Compound  Symmetry  System  Functional  Remark  Volume [Å^3/atom]  observed
elemental silver  Im3̄m, no. 229  -  GGA-PBE  -  18.0  Ag (Fm-3m): volume = 17.06 Å³/atom (diffraction)
L11 PtCu  R-3m  -  EAM (force field)  -  12.8  -
InAlTe3  P63/mmc  -  DFT-LDA  -  30.3  -
CuAu-ordered Ga₀.₅In₀.₅P  P4̄m2, no. 115  +0.8% biaxial strain in the (001) plane  GFN1-xTB (tight binding)  -  24.2  -
CuAlTe2  P3m1  at 2 GPa  MACE-MPA-0 (machine-learned potential)  -  27.1  -
NiSiV  F4̄3m, no. 216  -  PET-OMat-S (machine-learned potential)  -  13.6  -
Al₉Co₂K  P6/mmm, no. 191  -  MACE-MPA-0 (machine-learned potential)  -  17.9  -
Ru8CuAl7  I4/mmm  +0.5% biaxial strain in the (001) plane  GGA-PBEsol  -  13.2  -
ordered In₀.₅Ga₀.₅S₀.₅Te₀.₅  Fmmm, no. 69  at 4 GPa  GGA-PBEsol  doubtful: the k-mesh, or the interpolation on it, may be too coarse  22.5  -
AuCu₅Sn₆  C2/m, no. 12  +3% biaxial strain in the (010) plane  PET-OMat-S (machine-learned potential)  -  20.6  -
CNTaW  Pmm2, no. 25  -2% biaxial strain in the (001) plane  GGA-PBEsol  -  10.2  -
SbZn₂  P4/nmm, no. 129  -  MACE-MPA-0 (machine-learned potential)  -  21.5  -